Computed values

cadmium nickel platinum oxide (CdNiPt2O6) (Cmmm, #65), temperature: 300 / Boltzmann equation in r²SCAN+U / mean lattice thermal conductivity in r2SCAN+U at 300 K 41.6 W/(m K) / lattice thermal conductivity in its worst direction at 300 K by the Boltzmann equation in r2SCAN+U 32.37 W/(m K) / ratio of the best direction's lattice thermal conductivity to the worst's at 300 K by the Boltzmann equation in r2SCAN+U 1.76 / mean width of the phonons, as a share of their frequency, at 300 K by the Boltzmann equation in r2SCAN+U 0.50 % / share of the lattice thermal conductivity that is tunnelling between modes at 300 K by the Boltzmann equation in r2SCAN+U 0.36 %
PtTiO4 (I41md), temperature: 300 / Boltzmann equation in r²SCAN+U / mean lattice thermal conductivity in r2SCAN+U at 300 K 18.2 W/(m K) / lattice thermal conductivity in its worst direction at 300 K by the Boltzmann equation in r2SCAN+U 16.77 W/(m K) / ratio of the best direction's lattice thermal conductivity to the worst's at 300 K by the Boltzmann equation in r2SCAN+U 1.26 / mean width of the phonons, as a share of their frequency, at 300 K by the Boltzmann equation in r2SCAN+U 1.27 % / share of the lattice thermal conductivity that is tunnelling between modes at 300 K by the Boltzmann equation in r2SCAN+U 2.61 %
nickel platinum rhodium oxide (NiPtRh2O6) (R3, #146), temperature: 300 / Boltzmann equation in r²SCAN+U (remark: without scattering by spins) / mean lattice thermal conductivity in r2SCAN+U at 300 K 37.1 W/(m K) / lattice thermal conductivity in its worst direction at 300 K by the Boltzmann equation in r2SCAN+U 36.12 W/(m K) / ratio of the best direction's lattice thermal conductivity to the worst's at 300 K by the Boltzmann equation in r2SCAN+U 1.04
potassium gallium vanadium oxide (KGaV2O7) (P2_1/c, #14), temperature: 300 / Boltzmann equation in r²SCAN+U / mean lattice thermal conductivity in r2SCAN+U at 300 K 1.15 W/(m K) / lattice thermal conductivity in its worst direction at 300 K by the Boltzmann equation in r2SCAN+U 0.95 W/(m K) / ratio of the best direction's lattice thermal conductivity to the worst's at 300 K by the Boltzmann equation in r2SCAN+U 1.56 / mean width of the phonons, as a share of their frequency, at 300 K by the Boltzmann equation in r2SCAN+U 6.96 % / share of the lattice thermal conductivity that is tunnelling between modes at 300 K by the Boltzmann equation in r2SCAN+U 62.54 %
tantalum vanadium oxide (TaVO4) (I4_1md, #109), temperature: 300 / Boltzmann equation in r²SCAN+U (remark: without scattering by spins) / mean lattice thermal conductivity in r2SCAN+U at 300 K 11.23 W/(m K) / lattice thermal conductivity in its worst direction at 300 K by the Boltzmann equation in r2SCAN+U 10.66 W/(m K) / ratio of the best direction's lattice thermal conductivity to the worst's at 300 K by the Boltzmann equation in r2SCAN+U 1.08
cobalt aluminum oxide (CoAlO3) (R3c, #161), temperature: 300 / Boltzmann equation in r²SCAN+U / mean lattice thermal conductivity in r2SCAN+U at 300 K 60.6 W/(m K) / lattice thermal conductivity in its worst direction at 300 K by the Boltzmann equation in r2SCAN+U 56.84 W/(m K) / ratio of the best direction's lattice thermal conductivity to the worst's at 300 K by the Boltzmann equation in r2SCAN+U 1.20 / mean width of the phonons, as a share of their frequency, at 300 K by the Boltzmann equation in r2SCAN+U 0.39 % / share of the lattice thermal conductivity that is tunnelling between modes at 300 K by the Boltzmann equation in r2SCAN+U 0.33 %
magnesium vanadium oxide (MgVO2) (R-3m, #166), temperature: 300 / Boltzmann equation in r²SCAN+U (remark: without scattering by spins) / mean lattice thermal conductivity in r2SCAN+U at 300 K 30.8 W/(m K) / lattice thermal conductivity in its worst direction at 300 K by the Boltzmann equation in r2SCAN+U 29.95 W/(m K) / ratio of the best direction's lattice thermal conductivity to the worst's at 300 K by the Boltzmann equation in r2SCAN+U 1.09
MnSnSiO6 (P312, #149), temperature: 300 / Boltzmann equation in r²SCAN+U (remark: without scattering by spins) / mean lattice thermal conductivity in r2SCAN+U at 300 K 33.6 W/(m K) / lattice thermal conductivity in its worst direction at 300 K by the Boltzmann equation in r2SCAN+U 33.03 W/(m K) / ratio of the best direction's lattice thermal conductivity to the worst's at 300 K by the Boltzmann equation in r2SCAN+U 1.03
vanadium oxide (VO2) (Pbca, #61), temperature: 300 / Boltzmann equation in r²SCAN+U (remark: without scattering by spins) / mean lattice thermal conductivity in r2SCAN+U at 300 K 12.56 W/(m K) / lattice thermal conductivity in its worst direction at 300 K by the Boltzmann equation in r2SCAN+U 11.34 W/(m K) / ratio of the best direction's lattice thermal conductivity to the worst's at 300 K by the Boltzmann equation in r2SCAN+U 1.21; vs measured: VO2 (P21/c): thermal conductivity 3.5 W/(m K) (polycrystal, 99% dense, 295 K, laser flash)
copper tungsten oxide (Cu3WO6) (Pa-3, #205), temperature: 300 / Boltzmann equation in r²SCAN+U (remark: without scattering by spins) / mean lattice thermal conductivity in r2SCAN+U at 300 K 1.48 W/(m K) / lattice thermal conductivity in its worst direction at 300 K by the Boltzmann equation in r2SCAN+U 1.48 W/(m K) / ratio of the best direction's lattice thermal conductivity to the worst's at 300 K by the Boltzmann equation in r2SCAN+U 1.00
copper platinum gallium oxide (CuPt2GaO6) (C2/m, #12), temperature: 300 / Boltzmann equation in r²SCAN+U / mean lattice thermal conductivity in r2SCAN+U at 300 K 38.3 W/(m K) / lattice thermal conductivity in its worst direction at 300 K by the Boltzmann equation in r2SCAN+U 17.26 W/(m K) / ratio of the best direction's lattice thermal conductivity to the worst's at 300 K by the Boltzmann equation in r2SCAN+U 3.02 / mean width of the phonons, as a share of their frequency, at 300 K by the Boltzmann equation in r2SCAN+U 0.81 % / share of the lattice thermal conductivity that is tunnelling between modes at 300 K by the Boltzmann equation in r2SCAN+U 0.44 %
Cu2Pd3O5 (Cccm), temperature: 300 / Boltzmann equation in r²SCAN+U (remark: without scattering by spins) / mean lattice thermal conductivity in r2SCAN+U at 300 K 52.0 W/(m K) / lattice thermal conductivity in its worst direction at 300 K by the Boltzmann equation in r2SCAN+U 41.34 W/(m K) / ratio of the best direction's lattice thermal conductivity to the worst's at 300 K by the Boltzmann equation in r2SCAN+U 1.43